Rh2Si [No. 62] | PBEsol | volume: 12.9 Å³ per atom
Ba3Tb2P4S16 [No. 60] | PBE | volume: 26.0 Å³ per atom [lab value: volume 24.74 Å³/atom (293 K, diffraction)]
ErFeO3 orthoferrite | PBE | volume: 11.2 Å³ per atom [lab value: volume 11.15 Å³/atom (diffraction)]
LaB6 [Pm-3m] | PBE+D3 | volume: 10.0 Å³ per atom [lab value: volume 10.26 Å³/atom (diffraction)]
Li2GeO3 [No. 36] | HSEsol | volume: 10.3 Å³ per atom [lab value: volume 10.66 Å³/atom (diffraction)]
Nb2SnC MAX phase | HSE06 | volume: 15.6 Å³ per atom
C15 ZrCr2 [Fd-3m] | r²SCANh | volume: 17.8 Å³ per atom [lab value: volume 15.65 Å³/atom (diffraction)]
K3GdF6 [No. 14] | optB86b-vdW | volume: 18.9 Å³ per atom